Computed values

| formula | symmetry | case | method | volume [A^3/atom] | observed |
|---|---|---|---|---|---|
| LiInO2 | R-3m | - | PBE+D3(BJ) | 11 | - |
| HgZn5Se6 | Pm | -1% biaxial strain in the (001) plane | DFT (r2SCAN) | 23 | - |
| monoclinic AgLi7O4 | Cm | - | DFT-PBEsol | 9 | - |
| NaAlSi | P4/nmm | - | WC | 21 | volume = 21.03 Å³/atom (diffraction) |
| monoclinic Mg2GeO2Se2 | Cm | - | DFT-PBEsol | 20 | - |
| monoclinic Sc2TiSiO7 | Cm | under uniaxial strain of +0.5% in the [100] direction | DFT-PBEsol | 12 | - |
| ε-FeSi | - | -1% equibiaxial strain in (111) | r²SCAN+rVV10 | 10 | - |
| rock-salt NaBr | - | -3.6% equibiaxial strain in (001) | PBE+D3(BJ) | 24 | unstrained NaBr (Fm-3m): volume = 26.65 Å³/atom (305 K, diffraction) |
| t-Se | - | +2.4% equibiaxial strain in (11-20) | PBE+D3(BJ) | 25 | unstrained Se (P3121): volume = 27.26 Å³/atom (diffraction) |
| Nb3V3SnGe | Pmm2 | - | PET-OMat-S (machine-learned potential) | 16 | - |
| orthorhombic NbW2MoS8 | Pmm2 | -2% equibiaxial strain in (010) | GFN1-xTB (tight binding) | 16 | - |
| wurtzite BN | - | +1.5% equibiaxial strain in (0001) | PET-OMAD-S (machine-learned potential) | 6 | unstrained BN (F-43m): volume = 5.91 Å³/atom (diffraction) |
| trigonal Ti2Te3 | P-31c | - | DFT-PBEsol | 24 | - |
| triclinic CoZnTi2O6 | P1 | - | PBE+U | 11 | - |
| trigonal CdZnS2 | P3m1 | +1.2% equibiaxial strain in (0001) | AM05 | 22 | - |
| monoclinic AgCuIn | Cm | +1% equibiaxial strain in (001) | DFT-PBEsol | 16 | - |
| CaMg2AsBi | P3m1 | - | PET-OMAD-S (machine-learned potential) | 26 | - |
| hexagonal In2SbI | P-6m2 | - | rev-vdW-DF2 | 39 | - |
| rock-salt LaSb | Fm-3m | - | DFT (r2SCAN) | 35 | volume = 34.35 Å³/atom (diffraction) |
| monoclinic Ti3PtSi4 | Pm | - | PET-OMat-S (machine-learned potential) | 15 | - |
| CsCl-type CaCd | - | - | SevenNet-l3i5 (machine-learned potential) | 29 | - |
| monoclinic GeSiO4 | C2 | - | DFT (LDA) | 15 | - |
| wurtzite LiCl | - | under uniaxial strain of -0.8% in the [0001] direction | RPBE | 23 | unstrained LiCl (Fm-3m): volume = 17.00 Å³/atom (diffraction) |
| tetragonal WCo2 | I4/mmm | - | DFT-PBEsol | 12 | - |